Task: estimate the LDA result for delafossite CuGaO2 (space group R-3m).
Answer: volume 10.7 Å³/atom
Experimentally, it has a volume of 11.32 Å³/atom (diffraction).

Q: What does WC give for the titanium tantalum tungsten nitride Ti2TaWN4 (space group I4/mmm)?
A: The D(E) averaged from about 0.2 eV below to about 0.2 eV above E_F is 0.468 states/eV per atom.

Task: estimate the optB88-vdW result for Ba2HfZrAu4Ga4 (space group Imm2).
Answer: D(E) averaged from about 0.4 eV below to about 0.4 eV above E_F 0.459 states/eV per atom

Q: What does r²SCAN give for the potassium magnesium lead telluride K2MgPbTe4 (space group I-42m)?
A: The volume is 35.3 Å³/atom.

Task: estimate the r²SCAN+rVV10 result for the zirconium germanide ZrGe2 (space group Fddd).
Answer: D(E) averaged from about 0.2 eV below to about 0.2 eV above E_F 0.308 states/eV per atom

Task: estimate the HSE06+BSE result for sinoite (Si2N2O) (strained +1.12% in shear between [001] and [100]).
Answer: real part of the complex refractive index at 589 nm with excitonic effects 1.921
Experimentally, unstrained Si2N2O (sinoite, Cmc21) has a refractive index of 1.74 (at 589 nm, least principal value).

Task: estimate the r²SCAN result for the barium bismuth tantalum oxide Ba2BiTaO6 (space group C2/m) (+2% equibiaxial strain in (100)).
Answer: cell length a 10.47 Å, b-axis length 6.166 Å, unit-cell edge length c 6.232 Å, theoretical density 7.794 g/cc, nearest-neighbor distance averaged over all atoms 2.180 Å and shortest bond length from Bi to its first coordination sphere 2.313 Å

Q: What does AM05 give for Y2S2Se (space group Immm) (remark: doubtful)?
A: The directional harmonic mean hole mass ⟨1/m_h*⟩⁻¹ is 0.672 m_0.